Within r2SCAN+rVV10, Ge(NH2)2 in P21, monoclinic is found to have a mean atomic volume of 10 Å³ per atom.
LiInI in P4/nmm, tetragonal was studied in r2SCAN+rVV10, where its mean atomic volume equals 27 Å³ per atom.
ScCdAsSe in P3m1, trigonal was studied in HSE06+D3, where its mean atomic volume equals 23 Å³ per atom.
Within PBEsol, TcSi in Pm-3m, cubic is found to have a mean atomic volume of 13 Å³ per atom.
zirconium titanate (ZrTiO4) in P2/c, monoclinic was studied in r2SCAN, where its mean atomic volume equals 11 Å³ per atom.
Within PBEsol, La2C2S in C2/m, monoclinic is found to have a mean atomic volume of 20 Å³ per atom.
KZn(SO4)Cl in P-1, triclinic was studied in r2SCAN, where its mean atomic volume equals 20 Å³ per atom.
Within r2SCAN+rVV10, Ba2CaI3Br3 in P-62m, hexagonal is found to have a mean atomic volume of 34 Å³ per atom.
ScMgRh4Tl2 in P4/mmm, tetragonal was studied in r2SCAN, where its mean atomic volume equals 16 Å³ per atom.
HfPtGe in Pnma, orthorhombic was studied in r2SCAN, where its mean atomic volume equals 17 Å³ per atom.
Within r2SCAN, SrCdSn in P-62m is found to have a mean atomic volume of 29 Å³ per atom.
Within r2SCAN, Y4SiSb2Br in I4/mmm, tetragonal is found to have a mean atomic volume of 28 Å³ per atom.
gallium oxyhydroxide (GaO(OH)) in P21/m, monoclinic was studied in r2SCAN+rVV10, where its mean atomic volume equals 9 Å³ per atom. Experiment gives GaO(OH) (Pnma) a volume of 8.21 Å³/atom (303 K, diffraction).
Within r2SCAN, PbTaS2 in R-3m, rhombohedral is found to have a mean atomic volume of 22 Å³ per atom.
Within r2SCAN, Rb3LuGe3O9 in P212121, orthorhombic is found to have a mean atomic volume of 18 Å³ per atom.
Within r2SCAN, Sr5Mg6Hg4P10 in C2/m, monoclinic is found to have a mean atomic volume of 24 Å³ per atom.
CuZn4Al in P3m1, trigonal was studied in r2SCAN, where its mean atomic volume equals 14 Å³ per atom.
Within r2SCAN+rVV10, CsKI2F4 in C2/c, monoclinic is found to have a mean atomic volume of 25 Å³ per atom.
SrZnSi in P63/mmc, hexagonal was studied in r2SCAN, where its mean atomic volume equals 24 Å³ per atom.
CsCuMnTe2 in I-4m2, tetragonal was studied in r2SCAN+rVV10, where its mean atomic volume equals 30 Å³ per atom.
Within r2SCAN+rVV10, calcium imide (CaNH) in R3m, rhombohedral is found to have a mean atomic volume of 11 Å³ per atom.
BaIr2P2 in P3121 was studied in r2SCAN, where its mean atomic volume equals 20 Å³ per atom. Experimentally, BaIr2P2 (I4/mmm) has a volume of 19.58 Å³/atom (diffraction).
Within r2SCAN+rVV10, Th2AsPo5 in Amm2, orthorhombic is found to have a mean atomic volume of 33 Å³ per atom.
Li2SiAs2 in I-42d, tetragonal was studied in r2SCAN+rVV10, where its mean atomic volume equals 19 Å³ per atom.
Within r2SCAN+rVV10, barium oxychloride (Ba4OCl6) in P63mc, hexagonal is found to have a mean atomic volume of 29 Å³ per atom. Measurements on it find a volume of 29.31 Å³/atom (diffraction).
HfTiV2Ga2 in Amm2, orthorhombic was studied in r2SCAN, where its mean atomic volume equals 16 Å³ per atom.
YRu2RhB2 in Cmmm, orthorhombic was studied in r2SCAN, where its mean atomic volume equals 13 Å³ per atom.
Li2ZnTeSe in P3m1, trigonal was studied in r2SCAN, where its mean atomic volume equals 22 Å³ per atom.
NaPtB in P-6m2, hexagonal was studied in r2SCAN, where its mean atomic volume equals 17 Å³ per atom.
Cd2AlCl5 in P1, triclinic was studied in r2SCAN+rVV10, where its mean atomic volume equals 26 Å³ per atom.
Within r2SCAN, CaPdIn4 in Pmma, orthorhombic is found to have a mean atomic volume of 24 Å³ per atom.
Within r2SCAN+D4, Cd3Ti4S8Cl6 in P-3 is found to have a mean atomic volume of 23 Å³ per atom.